## wurtzite-derived N₃PZn₂, +2% biaxial strain in the (010) plane
r2SCAN results
lattice constant a: 9.516 Å
lattice constant b: 5.371 Å
lattice constant c: 5.030 Å
density: 5.265 g/cm³
mean distance to the nearest neighbour: 1.763 Å
shortest distance from N to its first shell of neighbours: 1.621 Å
measured: N3PZn2 (Cmc21): a = 9.378, b = 5.477, c = 4.924 Å (powder X-ray diffraction, on the paper's own axes)

## orthorhombic NbSiTa₂ (Ama2, #40)
r2SCAN results
lattice constant a: 5.141 Å
lattice constant b: 7.181 Å
lattice constant c: 7.182 Å
density: 12.10 g/cm³
mean distance to the nearest neighbour: 2.607 Å
shortest distance from Nb to its first shell of neighbours: 2.507 Å

## monoclinic Ag₂AuCoO₄ (Pm, #6)
PBEsol results
remark: doubtful
lattice constant a: 3.683 Å

## rhombohedral AsIn₄NP₂ (R3m, #160), at 6 GPa
r2SCAN results
lattice constant a: 3.949 Å
lattice constant c: 39.25 Å
density: 5.735 g/cm³
mean distance to the nearest neighbour: 2.375 Å
shortest distance from In to its first shell of neighbours: 2.144 Å
longest distance from In to its first shell of neighbours: 2.572 Å

## trigonal F₆KRhSr (P312, #149)
r2SCAN results
lattice constant a: 5.843 Å
lattice constant c: 5.045 Å
density: 3.825 g/cm³
mean distance to the nearest neighbour: 2.104 Å
shortest distance from K to its first shell of neighbours: 2.508 Å
longest distance from K to its first shell of neighbours: 2.508 Å

## orthorhombic BaF₆Pb₂ (Immm, #71)
r2SCAN results
lattice constant a: 4.264 Å
lattice constant b: 6.008 Å
lattice constant c: 12.72 Å
density: 6.785 g/cm³
mean distance to the nearest neighbour: 2.566 Å

## trigonal AlGa₂Ni₂ (P3̄m1, #164), +1% biaxial strain in the (0001) plane
r2SCAN results
lattice constant a: 4.054 Å
lattice constant c: 4.818 Å
density: 6.871 g/cm³
mean distance to the nearest neighbour: 2.408 Å
shortest distance from Ga to its first shell of neighbours: 2.401 Å
longest distance from Ga to its first shell of neighbours: 2.905 Å

## K2BaSnI6 (R3)
HSE06 results
lattice constant a: 8.722 Å
lattice constant c: 22.61 Å
density: 3.665 g/cm³
mean distance to the nearest neighbour: 3.291 Å
shortest distance from Ba to its first shell of neighbours: 3.430 Å
longest distance from Ba to its first shell of neighbours: 3.471 Å

## SiP (R-3m)
r2SCAN+D3(BJ) results
lattice constant a: 3.516 Å
lattice constant c: 22.62 Å
density: 2.430 g/cm³
mean distance to the nearest neighbour: 2.255 Å
shortest distance from Si to another atom: 2.255 Å
measured: SiP (Cmc21): density = 2.4 g/cm³ (powder)

## tetragonal BeCd₂MgTe₄ (P4̄2m, #111), -0.8% biaxial strain in the (001) plane
r2SCAN results
lattice constant a: 6.272 Å
lattice constant c: 6.335 Å
density: 5.120 g/cm³
mean distance to the nearest neighbour: 2.612 Å
shortest distance from Te to its first shell of neighbours: 2.492 Å
longest distance from Te to its first shell of neighbours: 2.826 Å

## FeSi-type OsSi (P2₁3, #198)
r2SCAN results
lattice constant a: 4.764 Å
density: 13.41 g/cm³
mean distance to the nearest neighbour: 2.376 Å
measured: a = 4.729 Å (cubic FeSi type, 300 K), density = 13.71 g/cm³ (FeSi type)

## orthorhombic Ba₂CoFeMn₂P₄ (C222, #21), at 6 GPa
r2SCAN results
lattice constant a: 5.326 Å
lattice constant b: 11.96 Å
lattice constant c: 5.327 Å
density: 6.096 g/cm³
mean distance to the nearest neighbour: 2.391 Å
shortest distance from Co to its first shell of neighbours: 2.187 Å

## AlGaN2 (R3m)
r2SCAN results
lattice constant a: 3.135 Å
lattice constant c: 30.73 Å
density: 4.749 g/cm³
mean distance to the nearest neighbour: 1.907 Å
shortest distance from N to its first shell of neighbours: 1.883 Å
longest distance from N to its first shell of neighbours: 1.958 Å

## rhombohedral PbSSeSn (R3m, #160), at 1.5 GPa
r2SCAN results
lattice constant a: 4.204 Å
lattice constant c: 41.21 Å
density: 6.901 g/cm³
mean distance to the nearest neighbour: 2.942 Å
shortest distance from Pb to its first shell of neighbours: 2.938 Å
longest distance from Pb to its first shell of neighbours: 3.024 Å

## GaAl4P2As3 (I-4m2), +0.75% uniaxial strain along [110]
r2SCAN results
lattice constant a: 3.965 Å
lattice constant c: 27.90 Å
density: 3.517 g/cm³
mean distance to the nearest neighbour: 2.418 Å
shortest distance from Ga to its first shell of neighbours: 2.393 Å
longest distance from Ga to its first shell of neighbours: 2.393 Å

## tetragonal C₂CsCu (P4₂/mmc, #131)
r2SCAN results
lattice constant a: 4.906 Å
lattice constant c: 9.301 Å
density: 3.270 g/cm³
mean distance to the nearest neighbour: 1.940 Å
shortest distance from Cs to its first shell of neighbours: 3.437 Å
longest distance from Cs to its first shell of neighbours: 3.437 Å
measured: a = 4.941 Å (X-ray powder diffraction)

## monoclinic AlGaN₄Sc₂ (C2/m, #12)
r2SCAN results
lattice constant a: 10.02 Å
lattice constant b: 3.075 Å
lattice constant c: 5.326 Å
density: 4.990 g/cm³
mean distance to the nearest neighbour: 2.126 Å
β of the conventional cell: 100.3 °

## Ba2LaTaO6 (C2/m), at 5 GPa
HSE06 results
lattice constant a: 10.38 Å
lattice constant b: 6.004 Å
lattice constant c: 6.097 Å
density: 7.381 g/cm³
mean distance to the nearest neighbour: 2.153 Å
shortest distance from La to its first shell of neighbours: 2.354 Å

## orthorhombic Cu₂In (Cmcm, #63)
r2SCAN results
lattice constant a: 8.822 Å
lattice constant b: 4.727 Å
lattice constant c: 4.307 Å
density: 8.945 g/cm³
mean distance to the nearest neighbour: 2.580 Å

## La2Ti2SiO9 (C2/m)
HSE06 results
lattice constant a: 16.96 Å
lattice constant b: 5.736 Å
lattice constant c: 7.667 Å
density: 5.210 g/cm³
mean distance to the nearest neighbour: 1.854 Å
β of the conventional cell: 111.2 °
measured: a = 17.029, b = 5.742, c = 7.631 Å (diffraction structure determination, on the paper's own axes)

## KBiSe2 (R3m)
r2SCAN results
lattice constant a: 4.258 Å
lattice constant c: 23.53 Å
density: 5.474 g/cm³
mean distance to the nearest neighbour: 3.054 Å
shortest distance from Se to its first shell of neighbours: 2.969 Å
longest distance from Se to its first shell of neighbours: 3.365 Å

## monoclinic Ag₂Al₂S₃Te (C2, #5)
r2SCAN results
lattice constant a: 12.04 Å
lattice constant b: 5.794 Å
lattice constant c: 6.031 Å
density: 4.390 g/cm³
mean distance to the nearest neighbour: 2.382 Å
β of the conventional cell: 117.4 °

## Ta7Mo (P4/mmm)
PBEsol results
lattice constant a: 4.605 Å
lattice constant c: 6.529 Å
density: 16.34 g/cm³
mean distance to the nearest neighbour: 2.813 Å

## rhombohedral InTe (R3m, #160), -4.5% biaxial strain in the (0001) plane
r2SCAN+D3(BJ) results
lattice constant a: 4.123 Å
lattice constant c: 27.59 Å
density: 5.946 g/cm³
mean distance to the nearest neighbour: 2.787 Å
shortest distance from Te to its first shell of neighbours: 2.804 Å
longest distance from Te to its first shell of neighbours: 2.805 Å
measured: unstrained InTe (I4/mcm): density = 6.29 g/cm³ (298 K)